Computed values

We ran r2SCAN meta-GGA on orthorhombic ordered Mg0.5Cd0.5Co4B4 [Pmmn] and found that its site magnetic moment (max.) is 0.96 Bohr magnetons, its net magnetization is 0.00 T, its modulus of the electron spin polarization P(E_F) is 0.00 % and its ferromagnetic stabilization energy relative to the lowest competing magnetic order is -20 meV per magnetic atom. When trigonal AgMnTeO6 [P-31c] is calculated with r2SCAN meta-GGA, the site magnetic moment (max.) is 2.45 Bohr magnetons, the net magnetization is 0.22 T, the modulus of the electron spin polarization P(E_F) is 100 % and the ferromagnetic stabilization energy relative to the lowest competing magnetic order is -52 meV per magnetic atom. When MnCrHfO7 [P-3] is calculated with r2SCAN meta-GGA, the site magnetic moment (max.) is 2.50 Bohr magnetons, the net magnetization is 0.00 T and the ferromagnetic stabilization energy relative to the lowest competing magnetic order is -1 meV per magnetic atom. When triclinic Y7TiGeW7O32 [P1] is calculated with r2SCAN+U (remark: the magnetic order is undecided), the site magnetic moment (max.) is 0.43 Bohr magnetons, the net magnetization is 0.14 T and the ferromagnetic stabilization energy relative to the lowest competing magnetic order is 0.0 meV per magnetic atom. We ran r2SCAN meta-GGA on monoclinic Mn4FeSb4 [C2/m] and found that its site magnetic moment (max.) is 3.79 Bohr magnetons, its net magnetization is 0.00 T, its modulus of the electron spin polarization P(E_F) is 0.00 % and its ferromagnetic stabilization energy relative to the lowest competing magnetic order is -23 meV per magnetic atom. We ran r2SCAN+U on monoclinic TiVO4 [C2/m] (remark: the magnetic order is undecided) and found that its site magnetic moment (max.) is 0.80 Bohr magnetons and its net magnetization is 0.19 T. We ran r2SCAN meta-GGA on tetragonal Fe14AlSi [P4/mmm] and found that its site magnetic moment (max.) is 2.81 Bohr magnetons, its net magnetization is 2.20 T, its modulus of the electron spin polarization P(E_F) is 36 % and its ferromagnetic stabilization energy relative to the lowest competing magnetic order is 100 meV per magnetic atom. We ran r2SCAN meta-GGA on cubic Ni24Ir5 [I-43m] and found that its site magnetic moment (max.) is 0.90 Bohr magnetons, its net magnetization is 0.83 T, its modulus of the electron spin polarization P(E_F) is 66 % and its ferromagnetic stabilization energy relative to the lowest competing magnetic order is 42 meV per magnetic atom. Experiment gives YMnO3 (P63cm) an ordered moment of 3.3 μB (for Mn, 10 K, neutron powder diffraction). Experiment gives YMnO3 (hexagonal, P63cm) a saturation moment per atom of 0.04 μB (in a saturating field, average per Mn over oxygen-deficient strained film on Al2O3 with coexisting ferromagnetic and antiferromagnetic regions, SQUID magnetometry). When hexagonal YMO [P63cm] is calculated with r2SCAN+U (remark: the magnetic order is undecided), the site magnetic moment (max.) is 3.27 Bohr magnetons, the net magnetization is 0.25 T and the ferromagnetic stabilization energy relative to the lowest competing magnetic order is -15 meV per magnetic atom. When Eu2Pt2O7 pyrochlore is calculated with r2SCAN meta-GGA, the site magnetic moment (max.) is 5.94 Bohr magnetons, the net magnetization is 1.02 T and the ferromagnetic stabilization energy relative to the lowest competing magnetic order is 6 meV per magnetic atom. When AgFeCl3 [R-3] is calculated with r2SCAN meta-GGA, the site magnetic moment (max.) is 3.50 Bohr magnetons, the net magnetization is 0.00 T and the ferromagnetic stabilization energy relative to the lowest competing magnetic order is -3 meV per magnetic atom. We ran r2SCAN meta-GGA on orthorhombic MnFe4Hg [Cmcm] (remark: the magnetic order is undecided) and found that its site magnetic moment (max.) is 3.72 Bohr magnetons, its net magnetization is 2.01 T, its modulus of the electron spin polarization P(E_F) is 54 % and its ferromagnetic stabilization energy relative to the lowest competing magnetic order is 2 meV per magnetic atom.